Tc2H (space group P-3m1) / r2SCAN+rVV10 / volume 10.0 Å³ per atom
bismuth orthosilicate (space group I$\bar{4}$3d) / r²SCAN / volume 14.4 Å³ per atom [experiment: volume = 14.38 Å³/atom (diffraction)]
Cs3ScAs2 (space group Ibam) / r2SCAN+rVV10 / volume 39.6 Å³ per atom
PrAlSi (space group I41md) / r²SCAN / volume 22.1 Å³ per atom